Ba3Fe3Se7 (P63mc): calculated and measured properties

Volume. Calculations give 28.82 Å³/atom with r2SCAN+rVV10. Measurements give 28.92 Å³/atom (diffraction).